Simulation summary

formula, symmetry, case, functional, remark, result, experimental value
Al2SeTe, "R3m, No. 160", "2D sheet, 1 ML", HSE03, doubtful, electron affinity 3.49 eV, -
BInNSb, "R3m, No. 160", "(11-20) face, 9.0 Å thick", DFT (PBEsol), -, theoretical band gap 0.00 eV, -
wurtzite InN, P63mc, -, DFT (PBEsol), -, volume 15.5 A^3/atom, volume 15.39 Å³/atom (diffraction)
C2Hf2N3Ti3, "R3m, No. 160", -, DFT (PBEsol), -, heat of formation -1.52 eV/atom, -
BGaP2, "R3m, No. 160", "(11-20) face, 5.3 Å thick", DFT (r2SCAN), -, average nearest-neighbor distance 2.034 Å; extent of the slab's atomic coordinates along the surface normal 4.227 Å; smallest interatomic separation 1.927 Å, -
MoReS2Te2, "Imm2, No. 44", -, DFT (r2SCAN), -, electronic density of states near the Fermi level (within about 0.4 eV) 0.384 states/eV per atom, -
Al6SSe3Te2, -, "substitutional As on the Se site (As(Se)) (site 2 of 2) in a sheet, 1 in every 9 substituted", HSEsol, doubtful, VBM depth below vacuum 5.93 eV, -
HgPbSTe, "R3m, No. 160", "neutral missing S atom (v(S)), 32 atoms/cell", DFT (r2SCAN), -, theoretical energy gap between occupied and unoccupied states 0.102 eV, -